Simulation summary

formula & symmetry & system & method & remark & result & observed \\
\hline
PtCu & P4/mmm & - & GGA-PBEsol & without LO-TO splitting & top zone-centre optical mode 240 cm^-1 & - \\
B20 MnSi & - & +3% [110] uniaxial strain, lateral dimensions fixed & AM05 & - & magnetic moment 0.48 μB per atom & unstrained MnSi (cubic B20, P213): saturation moment per atom = 0.2 μB (single crystal, SQUID magnetometry) \\
cubic CsRbHfCl6 (cesium rubidium hafnium chloride) & F-43m & - & GGA-PBE & - & formation energy per atom -2.05 eV atom⁻¹ & - \\
monoclinic Fe3NiTi2O8 (iron nickel titanium oxide) & C2/c & - & PBE+U & - & magnetic moment 0.14 μB per atom & - \\
rhombohedral Sn2PbSi (tin lead silicide) & R3m & - & PET-OMat-S (machine-learned potential) & - & formation energy per atom 0.22 eV atom⁻¹ & - \\
LiBiCl4 (lithium bismuth chloride) & - & two-dimensional structure, in-plane εxx = εyy = +0.75% & HSE06@PBE & - & calculated direct gap Eg,dir 4.053 eV & - \\
rhombohedral NiAgCu4Al2 intermetallic & R3m & -0.8% strain applied along the [11-20] axis & GGA-PBE & - & average volume per atom 13.1 Å³ per atom & - \\
MgNi4S6 & R-3 & -1.5% uniaxial strain along [0001] & GGA-PBEsol & - & average volume per atom 14.1 Å³ per atom & - \\